We ran DFT (LDA) on monoclinic Sb2Sc2Se3Te3 in Pm and found that its V/N is 25 Å³/atom. In the lab, Cu (Fm-3m) shows a volume of 11.60 Å³/atom (diffraction). We ran PET-MAD-S 1.6 (machine-learned potential) on hcp Cu in P63/mmc (started as hcp) and found that its V/N is 11 Å³/atom. We ran DFT-PBEsol on orthorhombic PbH4 in Cmcm and found that its V/N is 11 Å³/atom. We ran DFT-PBEsol on trigonal Lu2Ge2O5 in P-3m1 (external pressure of 8 GPa) and found that its V/N is 13 Å³/atom. When trigonal Mo4AlCP2 in P-3m1 is calculated with SevenNet-0 (machine-learned potential), the V/N is 14 Å³/atom. When orthorhombic Sn4SiGe5 in Imm2 (uniaxially strained by +1.5% along [010]) is calculated with GFN1-xTB (tight binding), the V/N is 27 Å³/atom. We ran PBE+D3 on cubic Na2CuLaCl6 in Fm-3m (external pressure of 2 GPa) and found that its V/N is 26 Å³/atom. When monoclinic HfGeSi2O8 in Pm is calculated with MACE-MPA-0 (machine-learned potential), the V/N is 10 Å³/atom.